DFT results

r²SCAN gives inverse Heusler Mn$_2$CoAl a magnetic moment of 2.00 μB/atom. As measured, it has a saturation moment per atom of 0.5 μB (polycrystal, 5 K, SQUID magnetometry).

r²SCAN predicts that MnAlGe (Pmmn, no. 59) (ferromagnetic alignment) has a magnetic moment of 0.80 μB/atom. Experiment gives MnAlGe (Cu2Sb type, P4/nmm) a saturation moment per atom of 0.567 μB (spontaneous moment).

mTASK gives CsFeI$_2$Br (C2/m, no. 12) (uud spin arrangement) a magnetic moment of 0.27 μB/atom.

r²SCAN predicts that TiCo$_4$Pt$_3$ (I4/mmm, no. 139) (under an applied pressure of 9 GPa) (remark: doubtful) has a magnetic moment of 0.82 μB/atom.

HSE06 gives BeMn$_3$Te$_4$ (P$\bar{4}$m2, no. 115) (under uniaxial strain of +0.75% in the [110] direction) a magnetic moment of 0.00 μB/atom.

rev-vdW-DF2 gives CrAs2Se6 (R3) (on the lattice of CrP2Se6) a magnetic moment of 0.24 μB/atom.

PBEsol gives MnFeCo$_6$ (Cmmm, no. 65) (remark: doubtful) a magnetic moment of 0.92 μB/atom.

HSE06 gives Bi$_2$FeScO$_6$ (P4/mmm, no. 123) (using the Bi$_2$FeAlO$_6$ cell parameters) a magnetic moment of 0.10 μB/atom.